{"formula": "Ag2 Sb1", "sg": "C2/c", "xc": "DFT-r2SCAN", "formation energy per atom [eV/atom]": 0.12}
{"formula": "InGa3P4", "sg": "P3m1", "xc": "DFT-HSE06", "calculated direct gap E_g,dir [eV]": 1.725}
{"formula": "magnesium scandium selenide (MgSc2Se4)", "sg": "I-42m", "case": "in the MgAl2Se4 lattice", "xc": "DFT (LDA)", "static k value": 9.5}
{"formula": "W2RuPt", "sg": "I4/mmm", "xc": "DFT-r2SCAN", "lattice constant a [angstrom]": 3.902, "unit cell dimension c [angstrom]": 7.847, "density [g/cm3]": 18.45, "avg. NN distance r_NN [angstrom]": 2.759}
{"formula": "Al1 Mo1 Ni6", "sg": "P4/mmm", "xc": "r²SCAN+rVV10", "volume per atom [A^3/atom]": 11.2}
{"formula": "B1 In3 N4", "sg": "P-43m", "xc": "SevenNet-0 (machine-learned potential)", "volume per atom [A^3/atom]": 13.1}
{"formula": "zinc-blende cadmium(II) selenide", "case": "-1% isotropic strain within the (110) plane", "xc": "DFT-HSE06", "density [g/cm3]": 5.539, "avg. NN distance r_NN [angstrom]": 2.648, "minimum first-shell distance around Cd [angstrom]": 2.648, "largest Cd–ligand distance in the first coordination shell [angstrom]": 2.654, "ε_⊥ (normal to the (110) plane) [%]": 0.970, "measured": "unstrained CdSe (zinc blende, F-43m): density 5.66 g/cm³"}
{"formula": "magnesium telluride (MgTe)", "sg": "F-43m", "xc": "PBEsol+D3(BJ)-ATM", "volume per atom [A^3/atom]": 32.3, "measured": "MgTe (P63mc): volume 32.42 Å³/atom (diffraction)"}
{"formula": "anatase (titanium(IV) oxide)", "case": "uniaxial strain ε = -0.8% along [001]", "xc": "DFT-r2SCAN", "remark": "without LO-TO splitting", "highest Γ-point phonon frequency [cm⁻¹]": 627, "measured": "unstrained TiO2 (anatase, I41/amd): highest zone-centre phonon 639 cm⁻¹ (powder, Raman)"}
{"formula": "In2 N4 Zn1 Zr1", "sg": "I-4", "case": "in the ZnSc2ZrN4 lattice", "xc": "GW (G₀W₀@HSE06)", "calculated energy gap [eV]": 2.72}
{"formula": "Al1 Ba3 Ga2 La3 Si3", "sg": "C2", "xc": "DFT-r2SCAN", "volume per atom [A^3/atom]": 30.5}
{"formula": "As2 O1 S2", "sg": "P1", "xc": "SevenNet-0+D3(BJ) (machine-learned potential)", "bulk modulus [GPa]": 20}
{"formula": "Rb2Na4Ag2SO3", "sg": "Pm", "xc": "PBE0+SOC", "volume per atom [A^3/atom]": 21.7}
{"formula": "Li2 Se3 Zr1", "sg": "C2/m", "xc": "DFT-PBEsol", "max. Γ phonon freq. (computed cell) [cm⁻¹]": 299.0, "hole effective mass (harmonic mean over directions) [m_e]": 0.377}
{"formula": "As1 Bi3 P2", "sg": "Cm", "xc": "HSE06+D3(BJ)", "volume per atom [A^3/atom]": 25.8}
{"formula": "Cd1 Te5 Zn4", "sg": "Imm2", "xc": "GW (G₀W₀@r²SCAN)", "calculated energy gap [eV]": 2.19}